Computed values

Ti<sub>3</sub>NiS<sub>6</sub> (#148); GGA-PBEsol; cell volume per atom: 16.0 Å3/atom [lab value: volume = 16.95 Å³/atom (diffraction)]
Ti<sub>2</sub>IrSi<sub>2</sub> (100) surface (#127), 6.1 Å thick layer; LDA; work function φ: 4.49 eV